First-principles data

ordered Mg0.4Cd0.6Se (space group I-4m2, #119), (001) biaxial strain, ε = +0.5% by DD-r2SCANH => calculated Eg (direct) 2.801 eV
Ge1 La1 Rh1 (space group P-6m2, #187) by DFT-HSE06 => calculated Eg 0.00 eV
Mg1 O3 Sn1 (space group P21/m, #11) by SOGGA11-X => calculated Eg (direct) 5.343 eV
Ag1 Cs1 F5 (space group C2/m, #12) by DFT-PBEsol => mean atomic volume 18.0 A^3/atom
Cl4 Cs2 Yb1 (space group I4/mmm, #139) by r2SCAN50 => calculated Eg (direct) 6.921 eV
Ge2 Pb1 Sn1 Te6 (space group P312, #149), (0001) biaxial strain, ε = -1% by r2SCAN+rVV10 (remark: without LO-TO splitting) => ω_max(Γ) 271 cm⁻¹
Tl4H4TeSe3 (space group P1) by r2SCAN+rVV10 (remark: doubtful: it includes the strain energy of another functional's geometry) => TlHSe–TlHTe mixing energy (P-1 endmembers as reference) 3.484 meV per atom
Ge1 S2 (space group I-42d, #122), (110) biaxial strain, ε = +1.2% by MGGAC => calculated Eg (direct) 3.721 eV
Ga2AlN2P (space group Imm2), +0.5% biaxial strain in the (100) plane by WC => mean atomic volume 14.1 A^3/atom
Al2 Cu1 Ni1 (space group Cm, #8) by DFT-HSE06 (remark: doubtful: it includes the strain energy of another functional's geometry) => enthalpy of formation -0.42 eV atom⁻¹
Bi2Sb2S2Te3Se (space group Cm) by r2SCAN+D3(BJ) => enthalpy of formation -0.26 eV atom⁻¹
BaCd2Ge2 (space group Fmmm) by BEEF-vdW => mean atomic volume 26.7 A^3/atom; vs experimental value: BaCd2Ge2 (I4/mmm): volume 25.03 Å³/atom (298 K, diffraction)
B1 Mo1 W1 (space group Cmcm, #63), keeping the NbWB lattice by DFT-HSE06 => calculated Eg 0.00 eV
Hf1 Pt1 Si1 (space group F-43m, #216) by DFT-r2SCAN (remark: without LO-TO splitting) => ω_max(Γ) 262 cm⁻¹
Ge1 Ir1 Mn2 (space group P4/mmm, #123) by r2SCAN+SOC => magnetization M 1.83 μB per atom
Ga2TeSe (space group R3m), -1.5% biaxial strain in the (0001) plane by HSE06+D3 => unit-cell parameter a 3.867 Å, c-axis lattice parameter 25.91 Å, calculated density 5.137 g/cm³, mean nearest-neighbour distance 2.500 Å, shortest Se nearest-neighbour distance 2.494 Å, longest Se–X distance (X = first-shell neighbor) 2.494 Å
Ga1 In1 S1 Se1 (space group P63mc, #186) by HSE06+D3 => mean atomic volume 25.9 A^3/atom
Fe1 Pd5 V2 (space group I4/mmm, #139), keeping the Co2FePd5 lattice by DFT-PBEsol => magnetization M 0.47 μB per atom
La4 O9 Sc2 (space group P-3m1, #164) by DFT-PBEsol => calculated Eg 2.82 eV
Al1 Ga2 In3 P6 (space group C222, #21) by DFT-HSE06 => calculated Eg (direct) 2.017 eV
Br1 Cs1 I1 K1 (space group R3m, #160), uniaxial [0001] strain of -1% by PBEsol+D3 => calculated Eg (direct) 4.024 eV
Co1 I1 Te1 (space group Pmmn, #59), external pressure of 1 GPa by DFT-r2SCAN => calculated Eg 0.00 eV
K2Ag2ZrSe4 (space group C2/m) by MACE-MPA-0+D3(BJ) (machine-learned potential) => mean atomic volume 24.6 A^3/atom
Cd1 S2 Se2 Zn3 (space group Amm2, #38) by DFT-HSE06 => unit-cell parameter a 4.016 Å, lattice constant b 8.011 Å, c-axis lattice parameter 11.38 Å, calculated density 4.813 g/cm³, mean nearest-neighbour distance 2.416 Å, average distance between S and its 4 nearest neighbours 2.422 Å
Ge1 Si5 (space group P3m1, #156) by DFT (LDA) (remark: without LO-TO splitting) => ω_max(Γ) 508 cm⁻¹
SnVS4 (space group P2/m) by vdW-DF-C09 => magnetization M 0.11 μB per atom
ordered AlP0.625Sb0.375 (space group Pm, #6), (010) biaxial strain, ε = +1.5% by DFT-PBEsol (remark: without LO-TO splitting) => ω_max(Γ) 428 cm⁻¹
2H-WSe2 (space group P63/mmc, #194), +1.5% shear, axes [11-20] and [0001] by HSE06+D3(BJ) => calculated Eg (direct) 1.944 eV; vs experimental value: unstrained WSe2 (2H, P63/mmc): smallest direct gap 1.71 eV (77 K, A exciton transition energy, exciton binding not added)
MnP-type VS, (001) biaxial strain, ε = +1% by DFT-PBEsol => electronic density of states near the Fermi level (within about 0.2 eV) 0.911 states/eV per atom, strain energy per atom 2.218 meV per atom, mean in-plane normal stress in the tension-positive convention 2.717 GPa
Cd6S3Se2Te (space group P-4m2) by Stillinger-Weber (force field) => G_VRH 32.24 GPa, aggregate Young's modulus Y (VRH) 80.83 GPa, single-crystal elastic constant C11 97.33 GPa, single-crystal elastic constant C12 27.49 GPa, single-crystal elastic constant C13 37.82 GPa, single-crystal elastic constant C33 91.16 GPa
Ag1 Ru1 (space group Pm-3m, #221) by r2SCAN+SOC => electronic density of states near the Fermi level (within about 0.2 eV) 1.508 states/eV per atom, mean Fermi velocity ⟨vF⟩ 3.496 10⁵ m/s
In3 La1 Pt1 (space group I4mm, #107), (001) biaxial strain, ε = -1% by PET-OMAD-S (machine-learned potential) (remark: without LO-TO splitting) => ω_max(Γ) 190 cm⁻¹